In the lab, MoVO5 (P4/n) shows an ordered moment of 0.41 μB (for V, 2 K, neutron powder diffraction). When tetragonal MoVO₅ (space group P4/n, No. 85) is calculated with HISS, the calculated electronic gap between occupied and empty levels is 3.655 eV and the maximum local spin moment is 0.786 μ_B.
When the (110) surface plane of cubic SnCaSr (space group F4̄3m, No. 216) (t_film = 16.3 Å) is calculated with WC, the calculated bandgap energy is 0.44 eV.